Relaxed structures from a DFT study of Br on O's site in GeO2 (P3121)

They can include metastable forms and reference structures, such as a clean host or a free molecule. Learned potentials proposed many of the starting structures, and made any amorphous part.

A periodic cell (BrGe24O47, charge -1), relaxed in r2SCAN with forces of up to 0.17 eV/Å left:
72
Lattice="-4.9875 -8.6387 0 -9.9751 0 0 0 0 -11.3487" pbc="T T T"
Ge -6.158 -1.78 -11.335
O -9.306 -4.648 -10.94
O -4.265 -4.569 -10.934
O -1.817 -0.343 -10.923
O -6.836 -0.225 -10.89
O -8.918 -7.37 -10.043
O -11.335 -2.943 -9.987
O -13.759 -7.152 -9.934
O -6.285 -2.803 -9.915
Ge -10.254 -4.241 -9.503
Ge -5.174 -4.114 -9.471
Ge -2.826 -0.009 -9.498
Ge -12.748 -8.492 -9.417
O -11.218 -5.613 -8.982
O -3.856 -1.342 -8.972
O -8.784 -1.186 -8.872
Br -6.661 -5.611 -8.797
O -9.186 -3.877 -8.163
O -6.798 -8.373 -8.136
O -11.646 -8.198 -8.074
O -4.055 -3.907 -8.123
Ge -10.979 -6.647 -7.567
Ge -8.463 -2.381 -7.594
Ge -3.474 -2.335 -7.549
O -6.755 -2.601 -7.202
O -9.322 -6.955 -7.086
O -4.342 -6.997 -7.104
O -1.8 -2.552 -7.075
Ge -5.829 -8.005 -6.66
O -11.822 -5.929 -6.187
O -4.354 -1.74 -6.129
O -9.128 -1.998 -6.018
O -6.762 -6.576 -5.945
Ge -13.508 -6.22 -5.759
Ge -6.04 -1.981 -5.706
Ge -10.901 -1.716 -5.727
Ge -8.473 -6.446 -5.604
O -8.999 -4.806 -5.21
O -4.211 -4.69 -5.195
O -6.662 -0.409 -5.197
O -2.091 -0.538 -4.963
O -11.089 -2.914 -4.388
O -13.699 -7.279 -4.336
O -6.315 -3.071 -4.337
O -9.014 -7.386 -4.191
Ge -10.103 -4.279 -3.934
Ge -12.677 -8.617 -3.829
Ge -5.275 -4.399 -3.822
Ge -3.038 -0.077 -3.586
O -11.244 -5.524 -3.383
O -6.329 -5.717 -3.315
O -8.793 -1.234 -3.285
O -4.113 -1.379 -3.119
O -9.145 -3.93 -2.469
O -11.715 -8.18 -2.418
O -4.326 -4.057 -2.358
O -6.905 -8.295 -2.275
Ge -11.114 -6.583 -1.986
Ge -6.189 -6.737 -1.88
Ge -8.609 -2.351 -1.931
Ge -3.741 -2.494 -1.806
O -4.517 -6.967 -1.371
O -9.467 -6.885 -1.449
O -2.024 -2.64 -1.44
O -6.932 -2.499 -1.404
O -11.984 -5.898 -0.604
O -6.996 -5.964 -0.517
O -9.481 -1.712 -0.531
O -4.448 -1.706 -0.393
Ge -1.191 -1.907 -0.063
Ge -8.665 -6.229 -0.021
Ge -3.656 -6.166 -0.045

A periodic cell (BrGe24O47, atomic moments summing to 0.7 μB), relaxed in r2SCAN:
72
Lattice="-4.9875 -8.6387 0 -9.9751 0 0 0 0 -11.3487" pbc="T T T"
O -4.155 -4.566 -10.955
O -6.783 -0.215 -10.953
O -1.723 -0.362 -10.89
O -9.225 -4.734 -10.839
O -8.861 -7.43 -9.987
O -11.285 -2.976 -9.968
O -6.203 -2.761 -10.002
O -13.778 -7.198 -9.916
Ge -12.74 -8.566 -9.491
Ge -10.25 -4.304 -9.461
Ge -5.04 -4.001 -9.549
Ge -2.801 -0.113 -9.513
O -11.29 -5.637 -8.973
O -3.779 -1.503 -9.026
O -8.785 -1.272 -9.007
Br -6.736 -5.517 -8.915
O -11.691 -8.271 -8.095
O -9.261 -3.884 -8.056
O -6.806 -8.542 -8.025
O -4.149 -3.975 -8.031
Ge -11.077 -6.703 -7.58
Ge -8.58 -2.324 -7.598
Ge -3.526 -2.396 -7.505
Ge -6.165 -7.139 -7.173
O -9.386 -6.888 -7.091
O -6.899 -2.594 -7.125
O -4.424 -7.091 -6.984
O -1.871 -2.687 -7.008
O -11.896 -6.023 -6.166
O -9.368 -1.634 -6.166
O -4.404 -1.647 -6.17
O -6.939 -6.192 -5.901
Ge -6.087 -1.914 -5.704
Ge -13.556 -6.266 -5.638
Ge -8.683 -6.265 -5.588
Ge -11.025 -1.919 -5.642
O -9.252 -4.663 -5.151
O -4.261 -4.7 -5.202
O -6.739 -0.351 -5.214
O -1.713 -0.32 -5.23
O -6.298 -2.983 -4.311
O -8.917 -7.386 -4.243
O -13.765 -7.299 -4.218
O -11.252 -2.927 -4.212
Ge -7.75 -8.638 -3.811
Ge -5.265 -4.313 -3.79
Ge -7.753 -0.031 -3.8
Ge -10.26 -4.303 -3.738
O -3.743 -1.39 -3.376
O -11.309 -5.652 -3.314
O -6.323 -5.616 -3.257
O -8.8 -1.366 -3.329
O -11.728 -8.314 -2.393
O -6.722 -8.283 -2.419
O -4.24 -3.952 -2.393
O -9.224 -3.984 -2.343
Ge -11.117 -6.732 -1.923
Ge -6.111 -6.714 -1.89
Ge -8.582 -2.402 -1.91
Ge -3.58 -2.388 -1.929
O -9.441 -6.986 -1.448
O -4.437 -6.928 -1.383
O -6.89 -2.583 -1.45
O -1.915 -2.649 -1.417
O -4.398 -1.577 -0.575
O -6.974 -6.07 -0.491
O -11.893 -5.996 -0.516
O -9.382 -1.702 -0.497
Ge -6.09 -1.753 -0.112
Ge -8.656 -6.32 -0.022
Ge -3.591 -6.198 -0.015
Ge -11.063 -1.933 -0.03

A periodic cell (BrGe24O47, charge +3), relaxed in r2SCAN with forces of up to 0.24 eV/Å left:
72
Lattice="-4.9875 -8.6387 0 -9.9751 0 0 0 0 -11.3487" pbc="T T T"
Ge -8.519 -6.328 -11.29
Ge -3.524 -5.96 -11.34
O -3.903 -4.246 -11.089
O -6.904 -0.006 -11
O -1.692 -0.415 -10.903
O -9.134 -4.756 -10.807
O -6.399 -2.64 -10.178
Ge -4.685 -3.031 -10.131
O -11.229 -2.998 -9.991
O -13.786 -6.901 -9.867
O -8.616 -7.361 -9.824
Ge -12.859 -8.361 -9.525
Ge -10.201 -4.335 -9.477
Ge -2.676 -0.142 -9.489
O -3.732 -1.656 -9.14
O -8.947 -1.075 -9.14
O -11.253 -5.632 -8.954
O -4.624 -3.796 -8.417
O -11.798 -8.24 -8.125
O -9.286 -3.781 -8.065
O -1.853 -0.224 -7.937
Ge -8.734 -2.149 -7.759
Ge -11.136 -6.713 -7.571
Br -5.966 -5.076 -7.598
Ge -3.769 -2.503 -7.486
O -9.48 -7.081 -7.097
O -7.123 -2.287 -7.119
O -2.194 -3.01 -6.946
O -4.365 -7.462 -6.686
Ge -5.972 -8.13 -6.607
O -9.847 -1.441 -6.492
O -6.901 -6.553 -6.321
O -11.957 -6.001 -6.18
O -4.556 -1.628 -6.22
Ge -8.614 -6.403 -5.745
Ge -11.213 -2.244 -5.683
Ge -6.249 -1.804 -5.681
Ge -13.543 -6.333 -5.518
O -9.154 -4.795 -5.282
O -4.213 -4.72 -5.197
O -1.77 -0.516 -5.208
O -6.73 -0.233 -5.086
O -6.378 -3.026 -4.42
O -8.721 -7.351 -4.268
O -11.17 -3.159 -4.226
O -13.716 -7.213 -4.001
Ge -5.289 -4.289 -3.851
Ge -10.144 -4.563 -3.824
Ge -7.703 -8.619 -3.652
Ge -12.724 -8.623 -3.65
O -8.839 -1.358 -3.458
O -11.145 -5.905 -3.331
O -6.287 -5.648 -3.336
O -3.762 -1.308 -3.222
O -6.527 -8.253 -2.422
O -9.163 -4.101 -2.438
O -4.307 -3.917 -2.435
O -11.699 -8.387 -2.221
Ge -8.654 -2.465 -2.094
Ge -6.007 -6.631 -1.887
Ge -11.042 -6.788 -1.788
Ge -3.629 -2.425 -1.849
O -6.935 -2.486 -1.665
O -1.947 -2.603 -1.42
O -9.382 -7.113 -1.274
O -4.347 -6.755 -1.333
O -9.348 -1.782 -0.613
O -6.869 -6.048 -0.464
O -11.812 -5.867 -0.503
O -4.566 -1.784 -0.396
Ge -6.432 -1.568 -0.272
Ge -10.998 -1.975 -0.055

A periodic cell (BrGe24O47, charge +2, atomic moments summing to 0.8 μB), relaxed in r2SCAN with forces of up to 0.15 eV/Å left:
72
Lattice="-4.9875 -8.6387 0 -9.9751 0 0 0 0 -11.3487" pbc="T T T"
O -4.145 -4.603 -10.948
O -6.725 -0.233 -10.947
O -9.19 -4.749 -10.809
O -1.656 -0.368 -10.845
O -11.259 -2.99 -9.977
O -6.189 -2.788 -10.043
O -8.724 -7.386 -9.928
O -13.753 -7.232 -9.932
Ge -5.105 -4.076 -9.594
Ge -12.744 -8.623 -9.529
Ge -10.263 -4.338 -9.459
Ge -2.746 -0.15 -9.489
O -3.781 -1.506 -9.065
O -8.79 -1.334 -9.071
O -11.32 -5.67 -9.02
Br -6.744 -5.612 -8.868
O -11.765 -8.308 -8.089
O -4.269 -3.986 -8.055
O -6.828 -8.633 -7.959
O -9.302 -3.921 -8.031
Ge -11.191 -6.722 -7.609
Ge -8.617 -2.346 -7.638
Ge -3.633 -2.412 -7.544
O -9.514 -6.906 -7.088
O -6.966 -2.615 -7.095
O -2.006 -2.76 -6.977
O -4.549 -7.203 -6.844
Ge -6.21 -7.679 -6.655
O -9.489 -1.583 -6.281
O -12.02 -5.984 -6.238
O -4.468 -1.61 -6.223
O -7.041 -6.203 -6.135
Ge -8.775 -6.203 -5.666
Ge -11.071 -2.022 -5.681
Ge -6.142 -1.866 -5.718
Ge -3.651 -6.257 -5.608
O -1.663 -0.278 -5.269
O -4.343 -4.687 -5.236
O -9.279 -4.603 -5.181
O -6.794 -0.301 -5.244
O -8.859 -7.305 -4.284
O -6.29 -2.901 -4.293
O -13.768 -7.249 -4.155
O -11.237 -2.89 -4.18
Ge -12.729 -8.625 -3.783
Ge -7.733 -8.533 -3.761
Ge -5.261 -4.233 -3.789
Ge -10.226 -4.27 -3.708
O -3.637 -1.343 -3.412
O -11.243 -5.644 -3.314
O -8.775 -1.337 -3.333
O -6.303 -5.551 -3.238
O -11.672 -8.293 -2.406
O -6.648 -8.194 -2.436
O -4.18 -3.894 -2.438
O -9.175 -3.953 -2.34
Ge -11.068 -6.718 -1.918
Ge -6.037 -6.63 -1.868
Ge -8.535 -2.365 -1.916
Ge -3.516 -2.344 -1.947
O -6.845 -2.571 -1.476
O -9.381 -6.982 -1.444
O -4.376 -6.892 -1.387
O -1.859 -2.602 -1.428
O -4.355 -1.545 -0.607
O -11.831 -5.988 -0.505
O -9.331 -1.681 -0.496
O -6.91 -6.048 -0.423
Ge -6.038 -1.761 -0.136
Ge -8.617 -6.317 -0.013
Ge -13.497 -6.213 0.001
Ge -11.001 -1.936 -0.02

A periodic cell (BrGe24O47, charge -1), relaxed in r2SCAN with forces of up to 0.34 eV/Å left:
72
Lattice="-4.9875 -8.6387 0 -9.9751 0 0 0 0 -11.3487" pbc="T T T"
Ge -13.558 -6.37 -11.335
Ge -5.939 -2.081 -11.205
O -9.673 -4.68 -11.084
O -1.675 -0.355 -10.904
O -4.236 -4.838 -10.78
O -6.669 -0.522 -10.816
O -8.969 -7.483 -10.266
O -11.42 -2.997 -9.979
O -13.694 -7.431 -9.932
O -5.855 -2.995 -9.709
Ge -7.719 -8.512 -9.568
Ge -10.333 -4.296 -9.43
Ge -7.653 -0.106 -9.417
Ge -5.023 -4.52 -9.202
O -11.284 -5.719 -8.966
Br -7.849 -5.053 -9.016
O -8.701 -1.437 -8.944
O -3.783 -1.138 -8.944
O -6.609 -7.923 -8.331
O -11.661 -8.331 -8.007
O -3.845 -3.902 -8.004
O -9.877 -3.657 -7.798
Ge -5.889 -6.407 -7.742
Ge -3.553 -2.227 -7.586
Ge -11.053 -6.738 -7.544
Ge -8.714 -2.382 -7.454
O -9.369 -6.965 -7.075
O -1.888 -2.092 -7.095
O -4.365 -7.036 -7.017
O -7.047 -2.761 -6.974
O -6.782 -5.997 -6.211
O -4.497 -1.704 -6.186
O -11.85 -6.058 -6.119
O -9.341 -1.524 -6.037
Ge -8.464 -6.225 -5.744
Ge -6.143 -1.992 -5.663
Ge -13.534 -6.296 -5.648
Ge -1.057 -1.751 -5.602
O -9.113 -4.66 -5.226
O -4.221 -4.726 -5.18
O -6.745 -0.411 -5.181
O -1.644 -0.21 -5.016
O -8.772 -7.241 -4.318
O -11.233 -2.979 -4.348
O -13.715 -7.304 -4.202
O -6.245 -3.005 -4.213
Ge -5.214 -4.363 -3.77
Ge -10.156 -4.285 -3.846
Ge -7.712 -0.028 -3.758
Ge -7.78 -8.558 -3.718
O -6.268 -5.673 -3.256
O -11.281 -5.549 -3.34
O -3.787 -1.322 -3.322
O -8.7 -1.353 -3.171
O -11.619 -8.267 -2.427
O -9.125 -3.958 -2.447
O -4.176 -3.98 -2.391
O -6.849 -8.234 -2.263
Ge -11.063 -6.659 -1.984
Ge -3.548 -2.398 -1.936
Ge -6.157 -6.685 -1.808
Ge -8.503 -2.448 -1.792
O -9.368 -6.805 -1.575
O -1.858 -2.595 -1.49
O -4.492 -7.021 -1.352
O -6.872 -2.789 -1.204
O -11.922 -6.114 -0.544
O -4.335 -1.747 -0.503
O -6.988 -5.944 -0.439
O -9.383 -1.771 -0.422
Ge -8.717 -6.15 -0.058
Ge -11.09 -1.956 -0.011

A periodic cell (BrGe54O107, charge +1), relaxed in r2SCAN with forces of up to 0.11 eV/Å left:
162
Lattice="7.4813 -4.3193 -11.3487 0 8.6387 -11.3487 7.4813 4.3193 11.3487" pbc="T T T"
O 7.912 5.683 -18.164
Ge 6.218 5.308 -18.011
O 7.986 2.651 -17.609
Ge 6.375 2.255 -17.061
O 5.798 3.978 -16.634
O 6.215 1.373 -15.565
O 8.711 5.676 -15.498
Ge 7.239 -0.005 -15.1
Ge 4.697 4.348 -15.137
Ge 9.756 4.312 -15.107
O 8.717 2.957 -14.686
O 11.171 7.291 -14.651
O 6.141 7.359 -14.614
O 5.787 4.72 -13.824
O 8.257 0.362 -13.712
O 10.779 4.658 -13.713
Ge 8.903 1.937 -13.257
Ge 11.377 6.246 -13.24
Ge 6.379 6.288 -13.238
O 3.069 6.022 -12.786
O 5.594 1.708 -12.746
O 8.04 6.008 -12.749
O 8.084 2.714 -11.897
O 5.541 6.943 -11.835
O 10.544 6.947 -11.848
Ge 6.415 2.492 -11.392
Ge 3.861 6.716 -11.364
Ge 8.873 6.701 -11.352
O 8.25 -0.322 -10.905
O 5.717 4.039 -10.927
O 10.751 3.959 -10.87
O 3.226 8.289 -10.898
O 8.226 8.266 -10.879
O 13.269 8.26 -10.807
O 11.173 1.335 -9.952
O 8.666 5.63 -9.964
O 3.66 5.666 -9.957
O 8.685 -2.94 -9.939
O 6.296 1.5 -9.943
O 13.683 5.635 -9.942
Ge 7.315 0.14 -9.491
Ge 4.724 4.341 -9.49
Ge 9.709 4.296 -9.487
Ge 12.152 8.513 -9.472
Ge 7.198 8.624 -9.489
Ge 2.218 8.65 -9.495
O 11.135 7.14 -9.055
O 3.697 2.991 -9.017
O 8.681 2.959 -8.997
O 1.179 7.311 -9.014
O 6.161 7.293 -8.994
Br 5.76 -1.333 -8.788
O 8.325 0.371 -8.074
O 5.73 4.682 -8.079
O 3.217 8.99 -8.079
O 8.201 8.993 -8.078
O 10.671 4.61 -8.035
O 13.074 8.64 -7.944
Ge 3.85 1.965 -7.586
Ge 8.904 1.955 -7.56
Ge 1.395 6.247 -7.624
Ge 6.36 6.25 -7.582
Ge 11.311 6.178 -7.579
O 5.519 1.703 -7.088
O 10.568 1.704 -7.06
O 3.047 6.027 -7.084
O 8.032 6.014 -7.087
O 12.959 5.86 -7.028
O 10.44 -1.702 -6.23
O 8.043 2.636 -6.179
O 13.054 2.623 -6.153
O 3.038 2.67 -6.181
O 5.543 6.96 -6.186
O 10.521 6.992 -6.226
O 5.422 -1.993 -5.871
Ge 1.364 2.427 -5.697
Ge 6.361 2.414 -5.709
Ge 11.38 2.4 -5.658
Ge 3.873 6.73 -5.687
Ge 8.856 6.728 -5.697
Ge 3.672 -1.965 -5.591
Ge 8.83 -1.99 -5.617
O 8.139 -0.421 -5.233
O 0.718 3.993 -5.198
O 5.732 3.983 -5.219
O 10.748 3.973 -5.187
O 3.228 8.299 -5.208
O 8.217 8.291 -5.208
O 3.192 -0.352 -5.142
O 11.166 1.346 -4.255
O 1.156 1.394 -4.273
O 6.175 1.368 -4.295
O 3.686 5.673 -4.285
O 8.712 5.684 -4.281
O 10.955 9.824 -4.268
O 6.16 9.97 -4.269
Ge 7.193 0.025 -3.805
Ge 12.196 0.002 -3.778
Ge 4.73 4.338 -3.807
Ge 9.727 4.334 -3.791
Ge 7.214 8.642 -3.796
Ge 2.173 0.065 -3.746
O 11.308 7.212 -3.39
O 3.686 3.007 -3.317
O 8.676 3.01 -3.308
O 13.649 3.01 -3.27
O 6.179 7.306 -3.312
O 8.649 11.654 -3.292
O 3.216 0.404 -2.372
O 8.238 0.371 -2.427
O 13.224 0.355 -2.385
O 5.743 4.683 -2.402
O 10.751 4.669 -2.387
O 8.242 9.005 -2.405
Ge 8.854 1.938 -1.915
Ge 13.836 1.925 -1.883
Ge 3.882 1.966 -1.904
Ge 6.378 6.248 -1.91
Ge 11.408 6.225 -1.913
Ge 8.867 10.572 -1.909
O 0.552 1.703 -1.397
O 5.551 1.702 -1.421
O 10.519 1.668 -1.413
O 3.087 6.01 -1.409
O 8.059 6.015 -1.445
O 5.57 10.348 -1.399
O 10.552 6.971 -0.563
O 8.04 2.624 -0.506
O 12.992 2.582 -0.484
O 3.061 2.658 -0.502
O 5.577 6.941 -0.496
O 8.069 11.256 -0.491
Ge 8.883 6.714 -0.051
Ge 11.322 2.32 0.013
Ge 1.391 2.41 -0.011
Ge 6.368 2.392 -0.013
Ge 3.904 6.708 -0.005
Ge 6.402 11.012 0.008
O 10.712 3.893 0.515
O 5.736 3.958 0.478
O 8.251 8.274 0.463
O 11.104 1.196 1.379
O 6.167 1.327 1.383
O 8.679 5.663 1.352
Ge 4.726 4.317 1.882
Ge 9.683 4.324 1.885
Ge 7.236 8.608 1.869
O 3.678 2.986 2.36
O 8.626 2.997 2.357
O 6.179 7.295 2.368
O 5.734 4.674 3.29
O 10.637 4.73 3.313
O 8.237 8.991 3.279
Ge 3.842 1.921 3.754
Ge 8.792 1.935 3.753
Ge 6.36 6.243 3.776
O 5.504 1.689 4.278
O 10.475 1.729 4.262
O 8.04 6.026 4.258
O 8.002 2.619 5.175
Ge 6.329 2.386 5.675
O 5.701 3.957 6.152

A periodic cell (BrGe54O107, charge -1), relaxed in r2SCAN:
162
Lattice="7.4813 -4.3193 -11.3487 0 8.6387 -11.3487 7.4813 4.3193 11.3487" pbc="T T T"
O 8.111 5.93 -18.441
Ge 6.626 4.92 -18.01
O 8.3 2.291 -17.346
O 5.703 6.347 -17.273
Ge 6.523 2.577 -17.048
Ge 3.997 6.478 -16.935
O 5.342 3.737 -16.298
O 6.301 1.391 -15.692
O 8.755 5.665 -15.655
Ge 7.288 0.042 -15.211
Ge 9.777 4.321 -15.17
Ge 4.459 4.24 -14.897
O 8.696 3.036 -14.661
O 11.219 7.308 -14.667
O 6.157 7.267 -14.623
O 8.281 0.383 -13.774
O 10.775 4.676 -13.757
O 5.596 4.677 -13.608
Ge 8.885 1.954 -13.28
Ge 11.378 6.249 -13.263
Ge 6.304 6.236 -13.198
O 5.521 1.701 -12.723
O 3.046 6.009 -12.709
O 7.985 5.977 -12.732
O 8.054 2.703 -11.915
O 10.515 6.938 -11.887
O 5.518 7.008 -11.814
Ge 8.877 -1.887 -11.359
Ge 6.385 2.519 -11.411
Ge 8.852 6.694 -11.367
Ge 3.849 6.744 -11.319
O 8.265 -0.291 -10.924
O 10.778 3.997 -10.866
O 5.719 4.072 -10.91
O 8.232 8.268 -10.878
O 13.138 8.259 -10.935
O 3.194 8.299 -10.837
O 11.209 1.357 -9.963
O 13.675 5.669 -9.952
O 8.699 -2.917 -9.937
O 6.33 1.57 -9.932
O 3.67 5.676 -9.922
O 8.706 5.654 -9.949
Ge 7.317 0.172 -9.502
Ge 4.746 4.363 -9.458
Ge 12.144 8.579 -9.499
Ge 9.808 4.38 -9.433
Ge 2.225 8.701 -9.41
Ge 7.264 8.65 -9.45
O 3.726 3.021 -8.957
O 8.764 3.051 -8.951
O 11.121 7.229 -8.985
O 6.219 7.324 -8.953
Br 5.79 -1.278 -8.798
O 1.195 7.381 -8.85
O 13.177 8.891 -8.16
O 8.408 0.416 -8.137
O 5.8 4.689 -8.082
O 3.321 9.042 -8.068
O 8.284 8.991 -8.051
O 10.837 4.68 -8.034
Ge 3.951 1.929 -7.59
Ge 8.975 1.977 -7.571
Ge 1.51 6.205 -7.553
Ge 6.433 6.248 -7.57
Ge 11.475 6.258 -7.537
O 3.228 6.024 -7.172
O 5.633 1.698 -7.126
O 10.645 1.735 -7.081
O 8.105 5.989 -7.098
O 13.148 6.052 -7.058
O 10.603 -1.637 -6.189
O 3.157 2.568 -6.152
O 8.117 2.601 -6.155
O 13.126 2.639 -6.151
O 5.642 6.914 -6.136
O 10.583 6.89 -6.143
Ge 8.918 -1.935 -5.747
Ge 1.481 2.321 -5.678
Ge 6.437 2.343 -5.69
Ge 11.452 2.409 -5.664
Ge 3.95 6.681 -5.697
Ge 8.916 6.652 -5.674
O 3.451 -0.52 -5.165
O 8.259 -0.391 -5.202
O 0.877 3.88 -5.178
O 5.803 3.906 -5.188
O 8.287 8.22 -5.173
O 3.328 8.252 -5.201
O 10.786 3.952 -5.15
O 1.318 1.207 -4.328
O 6.197 1.262 -4.315
O 11.236 1.329 -4.287
O 3.722 5.601 -4.318
O 8.673 5.574 -4.291
O 6.234 9.949 -4.296
O 10.944 9.886 -4.151
Ge 2.367 -0.112 -3.831
Ge 7.224 -0.079 -3.81
Ge 12.27 -0.007 -3.802
Ge 4.765 4.277 -3.81
Ge 9.725 4.262 -3.774
Ge 7.262 8.613 -3.792
O 8.665 2.926 -3.331
O 3.722 2.951 -3.313
O 13.723 3.028 -3.338
O 6.199 7.296 -3.307
O 8.705 11.614 -3.294
O 10.874 7.265 -3.028
O 3.298 0.317 -2.383
O 8.208 0.305 -2.39
O 13.282 0.381 -2.413
O 5.755 4.668 -2.4
O 8.225 8.995 -2.362
O 10.699 4.569 -2.325
Ge 3.89 1.901 -1.903
Ge 8.848 1.874 -1.922
Ge 13.867 1.973 -1.932
Ge 6.382 6.236 -1.908
Ge 8.866 10.565 -1.888
Ge 11.284 6.125 -1.75
O 10.525 1.644 -1.457
O 0.563 1.733 -1.397
O 5.563 1.686 -1.399
O 8.055 5.999 -1.402
O 3.073 6.05 -1.414
O 5.565 10.319 -1.42
O 12.975 2.639 -0.56
O 3.071 2.629 -0.517
O 8.057 2.595 -0.514
O 5.575 6.938 -0.505
O 8.045 11.267 -0.487
O 10.533 6.785 -0.298
Ge 11.319 2.34 -0.04
Ge 6.387 2.382 -0.004
Ge 3.896 6.74 -0.014
Ge 8.814 6.669 0.047
Ge 6.366 11.035 -0.019
O 10.669 3.907 0.459
O 5.781 3.966 0.47
O 8.216 8.267 0.458
O 11.062 1.234 1.317
O 6.214 1.339 1.41
O 8.591 5.594 1.43
Ge 9.705 4.304 1.887
Ge 4.783 4.356 1.876
Ge 7.253 8.672 1.884
O 3.754 3.015 2.358
O 8.71 2.957 2.417
O 6.225 7.335 2.389
O 8.36 8.985 3.215
O 5.796 4.713 3.277
O 10.714 4.719 3.273
Ge 8.955 1.9 3.81
Ge 3.948 1.972 3.77
Ge 6.447 6.27 3.78
O 10.623 1.641 4.289
O 5.622 1.715 4.255
O 8.115 5.998 4.257
O 8.128 2.602 5.208
Ge 6.445 2.384 5.667
O 5.806 3.948 6.15

A periodic cell (BrGe54O107, charge +3), relaxed in r2SCAN:
162
Lattice="7.4813 -4.3193 -11.3487 0 8.6387 -11.3487 7.4813 4.3193 11.3487" pbc="T T T"
Ge 6.311 5.116 -17.953
O 8 5.498 -17.914
O 7.856 2.619 -17.609
O 5.712 3.912 -16.632
O 3.627 5.656 -15.674
O 6.107 1.327 -15.543
O 8.771 5.738 -15.29
Ge 7.143 -0.048 -15.07
Ge 4.644 4.357 -15.131
Ge 9.714 4.288 -14.957
O 6.207 7.284 -14.72
O 11.197 7.283 -14.555
O 8.572 3.041 -14.429
O 5.717 4.707 -13.8
O 8.176 0.339 -13.694
O 10.828 4.587 -13.634
Ge 6.318 6.299 -13.255
Ge 8.854 1.856 -13.168
Ge 11.371 6.201 -13.166
O 5.501 1.819 -12.898
O 3.04 6.058 -12.788
O 7.935 5.921 -12.686
O 5.479 7.053 -11.901
O 10.475 6.838 -11.781
O 7.944 2.392 -11.641
Ge 6.081 2.573 -11.447
Ge 3.806 6.826 -11.393
Ge 8.791 6.633 -11.322
O 8.572 -0.126 -10.948
O 10.679 3.871 -10.913
O 5.603 4.165 -10.943
O 3.141 8.384 -10.917
O 8.213 8.205 -10.813
O 13.187 8.237 -10.816
Ge 7.935 1.188 -10.03
O 6.193 1.502 -10.028
O 8.546 5.476 -9.975
O 3.591 5.814 -9.952
O 11.195 1.321 -9.924
O 13.685 5.644 -9.913
O 8.7 -2.811 -9.844
Ge 9.672 4.221 -9.54
Ge 4.611 4.473 -9.472
Ge 7.143 8.634 -9.474
Ge 2.191 8.716 -9.463
Ge 12.162 8.49 -9.413
O 8.776 2.652 -9.058
O 3.626 3.066 -9.081
O 11.097 7.142 -8.99
O 6.093 7.313 -8.986
O 1.121 7.398 -8.983
O 8.084 0.473 -8.289
O 5.637 4.745 -8.069
O 3.231 8.989 -8.061
O 8.131 9.007 -8.059
O 10.512 4.521 -8.032
O 13.259 8.598 -8.01
Br 6.623 -0.637 -7.601
Ge 3.783 2.078 -7.619
Ge 11.199 6.093 -7.572
Ge 1.333 6.289 -7.628
Ge 6.267 6.308 -7.545
Ge 8.863 1.86 -7.369
O 5.469 1.991 -7.127
O 7.934 6.01 -7.064
O 2.973 6.063 -7.052
O 12.847 5.746 -7.036
O 10.5 1.519 -6.947
O 5.424 -1.997 -6.284
O 10.448 -1.709 -6.199
O 12.998 2.616 -6.16
O 7.962 2.686 -6.154
O 2.983 2.779 -6.21
O 10.451 6.869 -6.188
O 5.452 7.014 -6.145
Ge 3.696 -1.906 -5.72
Ge 1.341 2.455 -5.675
Ge 13.75 6.456 -5.726
Ge 8.773 6.679 -5.662
Ge 11.377 2.299 -5.581
Ge 6.257 2.486 -5.645
Ge 3.786 6.751 -5.646
Ge 8.902 -2.035 -5.466
O 3.26 -0.303 -5.201
O 10.634 3.856 -5.235
O 0.6 3.985 -5.185
O 8.208 8.27 -5.184
O 8.294 -0.406 -5.135
O 5.75 4.064 -5.096
O 3.065 8.274 -5.128
O 6.142 1.291 -4.356
O 8.626 5.599 -4.269
O 1.228 1.428 -4.241
O 3.605 5.697 -4.236
O 6.158 9.999 -4.242
O 11.195 1.321 -4.135
Ge 7.231 0.031 -3.776
Ge 2.241 0.071 -3.777
Ge 9.654 4.247 -3.814
Ge 7.205 8.666 -3.784
Ge 12.248 -0.018 -3.655
Ge 4.675 4.393 -3.727
O 11.139 7.285 -3.441
O 8.673 2.901 -3.266
O 3.676 3.014 -3.297
O 6.183 7.317 -3.299
O 8.688 11.681 -3.326
O 13.597 2.96 -3.189
O 10.732 4.639 -2.461
O 3.293 0.387 -2.397
O 8.249 9.034 -2.409
O 8.192 0.344 -2.335
O 13.293 0.341 -2.277
O 5.677 4.733 -2.318
Ge 11.271 6.235 -2.016
Ge 3.916 1.958 -1.898
Ge 6.406 6.275 -1.898
Ge 8.843 10.614 -1.921
Ge 8.889 1.885 -1.829
Ge 13.866 1.928 -1.766
O 5.607 1.753 -1.46
O 8.076 6.014 -1.421
O 10.545 1.604 -1.291
O 0.599 1.828 -1.304
O 3.036 5.941 -1.343
O 5.563 10.303 -1.347
O 10.549 6.938 -0.571
O 3.154 2.631 -0.456
O 5.594 6.977 -0.486
O 8.046 11.304 -0.504
O 8.077 2.612 -0.444
O 13.041 2.584 -0.353
Ge 6.383 2.412 -0.014
Ge 3.953 6.652 -0.003
Ge 8.882 6.716 -0.014
Ge 6.398 11.014 0.029
Ge 11.362 2.316 0.11
Ge 1.483 2.497 0.068
O 5.771 3.98 0.508
O 8.242 8.28 0.472
O 10.741 3.901 0.555
O 6.134 1.339 1.367
O 8.701 5.68 1.397
O 11.244 1.303 1.566
Ge 4.754 4.289 1.913
Ge 9.704 4.333 1.917
Ge 7.229 8.606 1.881
O 3.665 3 2.401
O 8.615 3.034 2.386
O 6.175 7.288 2.385
O 5.719 4.666 3.34
O 10.714 4.774 3.307
O 8.235 9.012 3.278
Ge 3.85 1.917 3.785
Ge 8.731 1.944 3.763
Ge 6.359 6.237 3.793
O 10.412 1.683 4.248
O 5.513 1.717 4.309
O 8.027 6.014 4.297
O 7.994 2.653 5.198
Ge 6.324 2.425 5.71
O 5.703 3.987 6.228
